DFT results

* zirconium diselenide, isolated sheet, +1.2% uniaxial strain along a shortest lattice vector: PBE0@PBE calculated band gap E_g 1.9 eV
* lanthanum silver oxysulfide (space group I-4m2): HSE06 calculated band gap E_g 1.3 eV
* ordered In₀.₇₅Al₀.₂₅Sb (space group Cm), Cm order with 38% unlike pairs: PBE0 (remark: doubtful: the k-mesh, or the interpolation on it, may be too coarse) calculated band gap E_g 1.2 eV
* cubic potassium tantalate, -3% uniaxial strain along [111]: PBE calculated band gap E_g 2.0 eV [expt.: unstrained KTaO3 (perovskite, cubic, Pm-3m): band gap = 3.65 eV (77 K, second of two analyses, Faraday effect)]
* LuBaLiTeO₆ (space group F-43m): HSE03 calculated band gap E_g 4.2 eV
* YScInN3 (space group C2/m), at 4 GPa: PBEsol calculated band gap E_g 1.0 eV
* ordered Sc₀.₈In₀.₂N (space group R-3m), -1.5% uniaxial strain along [11-20]: r²SCAN calculated band gap E_g 0.8 eV
* TiSiC2 (space group P3m1), +1% biaxial strain in the (0001) plane: PBE calculated band gap E_g 1.1 eV
* HfGeO4 (space group Cmmm): RPBE calculated band gap E_g 1.8 eV
* cesium iodide (space group Pm-3m), on the lattice of CsBr: PBE calculated band gap E_g 4.0 eV [expt.: unstrained CsI (Pm-3m): band gap = 6.4 eV (host lattice of activated phosphor)]
* w-boron nitride, +1.5% biaxial strain in the (0001) plane: PBE+D3(BJ) calculated band gap E_g 5.3 eV [expt.: unstrained BN (phase not stated): band gap = 6.4 eV (300 K, indirect)]
* PbSi2N4 (space group Cc), on the lattice of GeSi2N4: HSE06 calculated band gap E_g 3.1 eV
* MnGeSSe (space group Pmn2₁): RPBE calculated band gap E_g 0.0 eV
* SnGeSeTe, sheet: PBE+D3(BJ) calculated band gap E_g 0.8 eV
* ordered AlP₀.₅Sb₀.₅ (space group P3m1), at 3 GPa: PBE calculated band gap E_g 0.3 eV
* Sc₂H₃P₃O₉ (space group P6₃/m): HSE06 calculated band gap E_g 6.7 eV
* ScGa₂N₃ (space group P3m1), on the lattice of Ga2AlN3: PBEsol calculated band gap E_g 2.6 eV
* C (space group Fd-3m), +3% biaxial strain in the (110) plane, other dimensions held: GW (G0W0 from PBE) calculated band gap E_g 5.2 eV [expt.: unstrained C (diamond, Fd-3m): band gap = 5.45 eV]
* TiZrSr₂O₆ (space group P4/mcc), +3% biaxial strain in the (001) plane: optB88-vdW calculated band gap E_g 2.4 eV
* GdNi2 (space group Fd-3m): r²SCAN calculated band gap E_g 0.0 eV
* HgCdMgS₃ (space group P3m1): HSE06 calculated band gap E_g 1.8 eV
* Ga₆P₅As (space group Pmm2), -0.8% biaxial strain in the (100) plane: LDA calculated band gap E_g 1.2 eV
* TiZrBa₂O₆ (space group I4/mmm), on the lattice of Ba2ZrPbO6: HSE06 calculated band gap E_g 3.5 eV [expt.: unstrained TiZrBa2O6 (alloy, Pm-3m): band gap = 3.3 eV (diffuse reflectance)]
* chalcopyrite magnesium silicon nitride, +2% uniaxial strain along [110]: HSE06@PBE calculated band gap E_g 4.8 eV [expt.: unstrained MgSiN2 (Pna21): band gap = 5.6 eV (X-ray emission and absorption)]
* ScIn₅N₆ (space group Pmm2), on the lattice of In5AlN6: LDA calculated band gap E_g 0.3 eV
* ordered Al₀.₅Ga₀.₅N (space group P4/mmm): HSEsol calculated band gap E_g 2.4 eV
* Ba2SbI (space group P3m1): PBEsol calculated band gap E_g 1.4 eV
* ordered MoSe₁.₅Te₀.₅ (space group P3m1), P3m1 order with 6% unlike pairs: HSE06@PBE calculated band gap E_g 1.1 eV [expt.: MoSe1.5Te0.5 (alloy, P63/mmc): optical gap = 1.42 eV (1 layer, photoluminescence peak)]
* hcp hafnium: PBEsol+SOC calculated band gap E_g 0.0 eV [expt.: band gap = 0 eV (hcp, a metal, no gap)]
* enargite Cu₃AsS₄, -0.8% biaxial strain in the (001) plane: PBEsol0 calculated band gap E_g 1.8 eV [expt.: unstrained Cu3AsS4 (enargite, Pmn21): band gap = 1.28 eV]
* AlInSc₂O₆ (space group R3), on the lattice of Sc2GaAlO6: r²SCANh calculated band gap E_g 5.8 eV
* B₂AlP₂As (space group P3m1), +2.4% uniaxial strain along [0001]: GW (G0W0 from PBE) calculated band gap E_g 1.1 eV